Computed values

Q: What does G0W0@r2SCAN, before the exciton give for NaAsP₂S₆ [P1]?
A: The calculated G₀W₀ quasiparticle gap (excitonic effects neglected) is 2.96 eV.

Q: What does strained cells' levels (r2SCAN, without spin-orbit coupling) give for Bi₃PbIn₃Ni₇Zr₆Th [R3] (temperature: 900, bands: hse06, carriers: electrons, doping: 19)?
A: The conduction-band deformation potential is 0.6 eV.

Task: estimate the r2SCAN+rVV10 result for titanium(IV) oxide-II.
Answer: K_0 233 GPa
Measurements on it find a bulk modulus of 206 GPa (quasi-hydrostatic compression in a laser-heated diamond anvil cell).

Task: estimate the r²SCAN result for AlIn₂Li₂Ge₂As [Cc].
Answer: magnetic moment per atom 0.00 μ_B/atom

Task: estimate the r²SCAN result for RhRuZrY₄N [Cc].
Answer: shear modulus 35 GPa and E 94 GPa

Task: estimate the r2SCAN+rVV10 result for Mo₃HgSe₆ [P3̄m1].
Answer: shear modulus 28 GPa and E 70 GPa

Task: estimate the r²SCAN result for the (001) face of WO₃ (tungstia) [P2] (remark: perhaps lowered by a distortion).
Answer: surface energy γ 0.58 J/m²

Task: estimate the r2SCAN, for the best-conducting or the mean polarisation result for RuMgLa₄ [F4̄3m].
Answer: energy of the first plasmon for the polarisation of highest conductivity or averaged over polarisations 10.19 eV

Task: estimate the HSE06 result for YRh3O6 [C2/m].
Answer: calculated minimum direct band gap 3.43 eV

Task: estimate the HSE06 result for RuP₄ (ruthenium tetraphosphide) [C2/c].
Answer: calculated band-gap energy 1.51 eV
Experiment gives RuP4 (r, CdP4 type, P21/c) a band gap of 0.38 eV (powder, 300 to 500 K, thermal gap, twice the resistivity activation energy, resistivity vs temperature).

Q: What does r²SCAN give for ZrTa2N [P4/nmm]?
A: The shear modulus is 81 GPa and the E is 216 GPa.

Task: estimate the r2SCAN, of the electrons alone, at long wavelengths result for Na2SnGeI3Br3 [R3].
Answer: birefringence Δn 0.007 and refractive index n 2.138

Task: estimate the r²SCAN result for the (100) face of Nb₂Mg₃O₈ [P2/c].
Answer: valence band maximum below the vacuum level 6.13 eV

Task: estimate the r2SCAN+rVV10 result for GeSe (germanium(II) selenide) [Cmc2₁].
Answer: atomic volume 22.8 A^3/atom
Measurements on GeSe (Pnma) find a volume of 22.91 Å³/atom (diffraction).

Task: estimate the HSE06 result for LaSbSiO₆ [P312].
Answer: calculated minimum direct band gap 6.08 eV, calculated E_g (with SOC) 5.90 eV, mass per unit volume 5.65 g/cc and formation energy with respect to competing phases 41 meV per atom

Task: estimate the r²SCAN result for Ru₃Sc₃GeSi₂ [P6̄2m].
Answer: mass per unit volume 6.65 g/cc, formation energy with respect to competing phases 97 meV per atom, crystal binding energy relative to isolated atoms 5.77 eV per atom and density of states at the Fermi level 0.30 per eV per atom

Task: estimate the r2SCAN+rVV10 result for the (112̄2) face of TcMo [P3̄m1].
Answer: surface energy γ 3.43 J/m²

Task: estimate the DD-RSH-CAM with spin-orbit coupling result for Cs2GeICl3 [Pnma].
Answer: calculated DD-RSH-CAM direct–fundamental gap difference E_g,dir − E_g 0.00 eV

Task: estimate the r2SCAN+rVV10 result for SrSnBi2 [I-42d].
Answer: atomic volume 38.2 A^3/atom

Q: What does r²SCAN give for TiAlYO₅ [C2/c]?
A: The magnetic moment per atom is 0.00 μ_B/atom.

Q: What does r²SCAN give for GeSi3 [I-42d]?
A: The mass per unit volume is 3.14 g/cc, the formation energy with respect to competing phases is 6 meV per atom and the crystal binding energy relative to isolated atoms is 4.46 eV per atom.

Q: What does r2SCAN+rVV10 give for ordered W₀.₇₅Mo₀.₂₅Te₂ [P6₃/mmc]?
A: The magnetic moment per atom is 0.00 μ_B/atom.

Q: What does Boltzmann equation in r2SCAN give for Ga₃In₂O₆N [R3m] (temperature: 300)?
A: The average κ_L (r2SCAN, 300 K) is 20.8 W m⁻¹ K⁻¹, the lattice thermal conductivity along the least conductive direction at 300 K (BTE, r2SCAN) is 14.58 W m⁻¹ K⁻¹, the r2SCAN Boltzmann-transport lattice thermal conductivity anisotropy (highest/lowest direction) at 300 K is 1.64, the ⟨Γ/ω⟩ (phonon BTE, r2SCAN, 300 K) is 1.35 % and the off-diagonal share of the lattice thermal conductivity at 300 K from r2SCAN Boltzmann transport is 1.40 %.

Task: estimate the perturbation theory (r2SCAN) result for HfCu₂Te₃ [C2/m] (temperature: 600, bands: hse06, carriers: holes, doping: 19).
Answer: electronic contribution to the dielectric constant as entered in AMSET 14.6

Q: What does r2SCAN+rVV10 give for the (110) surface of ZnSnAs2 [P-42c]?
A: The surface energy γ is 0.80 J/m².

Task: estimate the r²SCAN result for the (110) surface of BeB2CN4 [I-42m].
Answer: surface energy γ 2.33 J/m²

Q: What does r²SCAN give for In(OH)₃ (indium trihydroxide) [R3̄]?
A: The heat of formation is -1.38 eV per atom.
In experiments on In(OH)3 (Im-3), the formation enthalpy is -895 kJ/mol (298 K).

Q: What does r2SCAN+rVV10 give for the (112̄1) face of In₂TlI₃ [P3̄m1]?
A: The surface energy γ is 0.25 J/m².

Task: estimate the r²SCAN result for MnBe₃S₄ [I4̄2m].
Answer: magnetic moment per atom 0.00 μ_B/atom

Q: What does an optimally tuned hybrid (PBE-based, with a spin-orbit correction) give for Sr2AuO3 [C2/m]?
A: The calculated energy difference ΔE_g between the smallest direct and fundamental band gaps using the optimally tuned (OT) hybrid is 0.17 eV.

Task: estimate the isotropic Eliashberg theory in r2SCAN result for MoNb₂Se [P4/nmm] (spin-orbit: if heavy).
Answer: isotropic Migdal–Eliashberg critical temperature 9.6 K

Q: What does r²SCAN give for the (100) surface of purple plague (AuAl2) [Fm-3m]?
A: The work function φ is 4.53 eV.